Experiment gives Se (P3221) at ambient pressure a highest zone-centre phonon of 237 cm⁻¹ (Raman-active A1 mode). Calculations on monoclinic Se (space group C2/m) (at p = 4 GPa) with r²SCAN+D3(BJ) (remark: without LO-TO splitting) yield a maximum zone-center phonon frequency (no LO-TO splitting) of 384 cm⁻¹.
Calculations on Ag2Zn2In2TeSe5 (space group P1) with PET-OMat-S (machine-learned potential) (remark: without LO-TO splitting) yield a maximum zone-center phonon frequency (no LO-TO splitting) of 213 cm⁻¹.
With MACE-MPA-0 (machine-learned potential), we obtain for monoclinic Al$_6$InSb$_3$As$_4$ (space group C2/m) (at p = 8 GPa) (remark: without LO-TO splitting) a maximum zone-center phonon frequency (no LO-TO splitting) of 288 cm⁻¹.
Calculations on MgIn2SeS3 (space group P1) (+3.6% uniaxial strain along [100], other dimensions held) with r²SCAN (remark: without LO-TO splitting) yield a maximum zone-center phonon frequency (no LO-TO splitting) of 330 cm⁻¹.
With r²SCAN, we obtain for rhombohedral KICl$_2$ (space group R-3m) (with the lattice vectors of RbICl$_2$) (remark: without LO-TO splitting) a maximum zone-center phonon frequency (no LO-TO splitting) of 259 cm⁻¹.
With r²SCAN, we obtain for tetragonal Sr$_2$LaAgF$_8$ (strontium lanthanum silver fluoride) (space group I4/mmm) (with the lattice vectors of Ca$_2$LaAgF$_8$) (remark: without LO-TO splitting) a maximum zone-center phonon frequency (no LO-TO splitting) of 441 cm⁻¹.
Calculations on trigonal Nb$_2$SnSe$_6$ (niobium tin selenide) (space group P-3m1) with rVV10 (remark: without LO-TO splitting) yield a maximum zone-center phonon frequency (no LO-TO splitting) of 268 cm⁻¹.
Calculations on cubic LiAlSi (lithium aluminum silicide) (space group F-43m) with PET-OMAD-S (machine-learned potential) (remark: without LO-TO splitting) yield a maximum zone-center phonon frequency (no LO-TO splitting) of 372 cm⁻¹.